crystal & symmetry & functional & remark & result & expt. \\
\hline
Mn5Si3O12 garnet & - & HSEsol & - & magnetic moment 1.15 μ_B/atom & - \\
anti-ReO3 Cu3N & - & revPBE & without LO-TO splitting & highest optical phonon frequency at Γ 604 cm-1 & Cu3N (cubic anti-ReO3, Pm-3m): highest zone-centre phonon 629.1 cm⁻¹ (film, FTIR reflectivity and transmissivity) \\
CsCl-type CsBr & Pm-3m & r2SCAN+D4 & - & volume per atom 39.8 Å3/atom & - \\
SnNb2O6 & C2/c & BEEF-vdW & - & E_f -2.39 eV per atom & - \\